| Formula | Space group | System | Functional | Remark | Result | experiment |
|---|---|---|---|---|---|---|
| trigonal AgAuCe2Sn2 | P3m1, No. 156 | - | MACE-MPA-0 (machine-learned potential) | without LO-TO splitting | highest Γ-point phonon frequency 149 cm-1 | - |
| rhombohedral In5NSb4 | R3m, No. 160 | - | r²SCAN | - | mass per unit volume 5.726 g cm⁻³; nearest-neighbor distance averaged over all atoms 2.636 Å; unit cell dimension a 4.441 Å; unit cell dimension c 54.75 Å; average of the 4 shortest interatomic distances from the N site 2.486 Å | - |
| trigonal ordered CaAuAs0.5Sb0.5 | P3m1, No. 156 | +2% (0001) biaxial strain | MACE-MPA-0 (machine-learned potential) | - | average volume per atom 24.4 Å³/atom | - |
| rhombohedral AlLiSe2 | R3m, No. 160 | - | PBEsol+D3(BJ) | - | theoretical minimum direct energy gap 0.887 eV | AlLiSe2 (Pna21): band gap = 3.6 eV (powder, optical band gap) |
| hexagonal CoSc6Se2 | P-62m, No. 189 | - | SevenNet-0 (machine-learned potential) | without LO-TO splitting | highest Γ-point phonon frequency 223 cm-1 | - |
| PMCA Ag2ZnSnS4 | P-42m | P-42m order with 67% unlike pairs | GGA-PBEsol | - | energy difference ΔE with respect to the P-42c ordered configuration 8.885 meV/atom | - |
| orthorhombic ordered Cd0.25Zn0.75Se0.75Te0.25 | Imm2, No. 44 | - | B3PW91 | - | theoretical minimum direct energy gap 1.765 eV | - |
| tetragonal Cl4I2Na2Sn | I4/mmm, No. 139 | - | evGW0@r2SCAN | - | theoretical energy band gap 4.25 eV | - |
| Zr3Au3Zn3Al2Ga | P-1 | - | PET-OMat-S (machine-learned potential) | without LO-TO splitting | highest Γ-point phonon frequency 299 cm-1 | - |
| TiNi4Cu5 | P4/mmm | - | PET-OMat-S (machine-learned potential) | - | average volume per atom 11.9 Å³/atom | - |
| rhombohedral Cd5Hg2Te7 | R3m, No. 160 | +1.5% (0001) biaxial strain | GGA-PBEsol | - | average volume per atom 34.9 Å³/atom | - |
| orthorhombic Cs2PdTe2 | Immm, No. 71 | - | GGA-PBEsol | - | enthalpy of formation -0.82 eV/atom | - |
| InNbS3 | P21/m | -1% biaxial strain in the (100) plane | LDA | - | mean density of states in a window of roughly ±0.2 eV centred on EF 0.213 states/eV per atom | - |
| monoclinic CoNi6Pd2 | C2/m, No. 12 | - | PET-OMat-S (machine-learned potential) | - | enthalpy of formation 0.03 eV/atom | - |
| PoAsBr | P3m1 | - | rev-vdW-DF2 | - | bulk modulus 37 GPa | - |
| orthorhombic C2H6IAs | Pbca, No. 61 | - | r2SCAN+D3(BJ) | doubtful | hole effective mass mh* harmonically averaged over directions 4.285 m_e | - |
| rhombohedral Al5Cu2 | R-3m, No. 166 | +1.6% (0001) biaxial strain | r²SCAN | - | unit cell dimension a 2.822 Å; unit cell dimension c 44.96 Å; mass per unit volume 4.210 g cm⁻³; nearest-neighbor distance averaged over all atoms 2.651 Å; shortest Cu nearest-neighbour distance 2.579 Å; longest Cu bond length in the first coordination shell 2.822 Å | - |
| Co2Si-type GeNi2 | - | - | r²SCAN | - | unit cell dimension a 5.108 Å; cell length b 3.782 Å; unit cell dimension c 7.186 Å; mass per unit volume 9.091 g cm⁻³; nearest-neighbor distance averaged over all atoms 2.362 Å; smallest separation between any nickel atom and another atom 2.344 Å | - |
| Hf6PdSn | P3 | on the lattice of Ti6PdSn | r²SCAN | - | nearest-neighbor distance averaged over all atoms 2.627 Å; first-shell ⟨d⟩ at the Hf site 2.952 Å | - |
| trigonal AuBiIn2Sn | P3m1, No. 156 | - | r²SCAN | - | average volume per atom 27.4 Å³/atom | - |
| tetragonal RuSn2 | I4/mcm, No. 140 | - | PBEsol+SOC | - | mean density of states in a window of roughly ±0.2 eV centred on EF 0.676 states/eV per atom | - |
| tetragonal Ni3RuY4 | P4/mmm, No. 123 | - | HSE06 | - | theoretical energy band gap 0.00 eV | - |
| orthorhombic BaCu4Se3 | Cmcm, No. 63 | - | HSE06 | - | theoretical minimum direct energy gap 0.939 eV | - |
| hexagonal C3In3Ti | P6_3/mmc, No. 194 | - | HISS | doubtful: a missing or small moment may come from starting with too little spin, or none | average volume per atom 15.0 Å³/atom | - |